mBEEF predicts that a Ge3NbSiTi(100) slab (space group C2, #5) (slab thickness = 4.3 Å) has a WF of 4.59 eV.
hybrid DFT (HSE06) predicts that Co substituting for Pd (site 3 of 4) in Pt4Pd7Ni (space group P-3m1) (14.3% Co) has a DOS within ~0.4 eV of E_F of 0.628 states/eV per atom, a spin polarization around the Fermi energy of -52.54 %, a total spin magnetic moment of the cell of 7.095 μ_B and a highest spin moment of any atom of 2.238 μ_B.
DFT (r2SCAN) gives a substitutional S impurity at the N site (next to 6 Hf) in ordered Hf0.5Zr0.25Ti0.25N (space group P3m1, #156) (1/16 substitution) (remark: doubtful) a ΔE_sub of 2.78 eV.
rigid-ion Morse (force field) predicts that Zr3GeO8 (space group P-43m) has a θ_D from the mean sound velocity of 580.6 K.
r2SCAN+rVV10 gives a substitutional Bi impurity at the Mg site in wolframite-type MgO4W (space group P2/c, #13) (1/4 substitution) a ΔE_sub of 5.99 eV.
DFT (r2SCAN) gives a substitutional Zn impurity at the In site in InSc4Se6 (space group P21/m, #11) (1/4 substitution) an a of 3.900 Å, a unit-cell parameter b of 20.44 Å, a c lattice constant of 6.758 Å and a relative change in volume per atom of -0.206 %.
rVV10 gives a substitutional Bi impurity at the vanadium site (site 2 of 2) in ordered MoVS1.5Se2.5 (space group Pm, #6) (1/4 substitution) a ΔE_sub of 4.51 eV.
DFT (r2SCAN) predicts that a substitutional Li impurity at the Zn site in ordered Hg0.5Zn0.5S (space group I-42d, #122) (1/8 substitution) has a ΔE_sub of 0.44 eV.
hybrid DFT (HSE06) predicts that ordered MnCo4Al1.5In1.5 (space group Pm, #6) has a DOS within ~0.4 eV of E_F of 0.350 states/eV per atom, a spin polarization around the Fermi energy of -29.04 % and a highest spin moment of any atom of 3.810 μ_B.
DFT-PBEsol predicts that P substituting for Mg in MgAl2O4 (space group Cmcm) (1 in 10) has a total spin magnetic moment of the cell of 1 μ_B and a highest spin moment of any atom of 0.270 μ_B.
DFT-PBEsol predicts that a substitutional Ba impurity at the Rb site in Cu2Rb2S4Zr (space group P-1, #2) (1/6 substitution) has a calculated ε(lowest unoccupied) − ε(highest occupied) of 0.000 eV.
DFT (r2SCAN) predicts that Ba3O9PbZr2 (space group P-3m1, #164) has a formation energy from the elements of -3.09 eV per atom.
hybrid DFT (HSE06) gives Bi substituting for P in BeGePAs (space group I212121) (1 in 16) a calculated max. energy gap near E_F of 1.295 eV and a calculated ε(lowest unoccupied) − ε(highest occupied) of 1.295 eV.
DFT (r2SCAN) predicts that ordered InP0.5As0.375Sb0.125 (space group Cm, #8) has an a of 28.12 Å, a unit-cell parameter b of 4.286 Å and a c lattice constant of 7.427 Å.
hybrid DFT (HSE06) predicts that BaCaMgTe3 (space group Cmcm, #63) has a calculated max. energy gap near E_F of 2.230 eV and a calculated ε(lowest unoccupied) − ε(highest occupied) of 2.230 eV.
DFT-PBEsol predicts that neutral antisite Te on the Se sublattice in Ge6S3SeTe2 (space group Pm, #6) (calculated in a cell of 48 atoms) has a calculated max. energy gap near E_F of 0.420 eV and a calculated ε(lowest unoccupied) − ε(highest occupied) of 0.420 eV.
DFT (r2SCAN) gives Zn substituting for Tl in NaMoTl2F6 (space group Fm-3m) (1 in 8) a total spin magnetic moment of the cell of 11 μ_B and a highest spin moment of any atom of 2.354 μ_B.
hybrid DFT (HSE06) predicts that NiSi2Sr (space group R-3m, #166) has a DOS within ~0.2 eV of E_F of 0.245 states/eV per atom and a mean Fermi velocity ⟨v_F⟩ of 7.760 10⁵ m/s.
DFT-PBEsol predicts that LaRh2CoB (space group P4/mmm) has a DOS within ~0.4 eV of E_F of 0.612 states/eV per atom, a spin polarization around the Fermi energy of -49.06 % and a highest spin moment of any atom of 0.693 μ_B.
hybrid DFT (HSE06) predicts that a neutral missing S atom (site 2 of 3) in Cd2Pb3S5 (space group C2/m, #12) (calculated in a cell of 30 atoms) has a calculated max. energy gap near E_F of 0.633 eV and a calculated ε(lowest unoccupied) − ε(highest occupied) of 0.609 eV.
DFT (r2SCAN) predicts that a CoGa2(100) slab (space group I4/mmm, #139) (slab thickness = 5.9 Å) has a ⟨d_NN⟩ of 2.386 Å, an extent of the slab's atomic coordinates along the surface normal of 4.671 Å and a smallest interatomic separation of 2.331 Å.
optPBE-vdW predicts that Ge substituting for Te in MgTe (space group F-43m) (1 in 16) has a calculated max. energy gap near E_F of 1.504 eV and a calculated ε(lowest unoccupied) − ε(highest occupied) of 0.000 eV. In the lab, undoped MgTe (F-43m) shows a band gap of 3.6 eV.
DFT (r2SCAN) predicts that Ag6NbSbSe6Te2 (space group R3m) has a hole effective mass (harmonic mean over directions) of 0.702 m₀ and an energy of mixing ΔE_mix (reference states: Ag3NbSe3Te and Ag3SbSe3Te, both in space group R3m) of -2.934 meV atom⁻¹.
r2SCAN+SOC predicts that an In2La2Pd(001) slab (space group C2/m, #12) (slab thickness = 11.3 Å) has a WF of 3.69 eV.